Calculated properties

Formula & Space group & System & lab value & Theory & Result \\
\hline
hexagonal ReB2 & - & - & volume = 9.08 Å³/atom (diffraction) & HSE06 & mean atomic volume 9.0 A^3/atom \\
Sn3Hf5 & P6_3/mcm & - & a = 8.366, c = 5.708 Å (powder X-ray diffraction) & PBE & a 8.450 Å; unit cell dimension c 5.732 Å \\
zero-dimensional perovskite Cs4PbBr6 & R-3c & on the r2SCAN+rVV10 structure & optical gap = 3.94 eV (single crystal, 295 K, optical absorption) & HSE06 with spin-orbit coupling & calculated minimum direct band gap 3.95 eV \\
body-centered cubic K & - & - & a = 5.334 Å (bcc, 293 K) & vdW-DF-cx & a 5.295 Å \\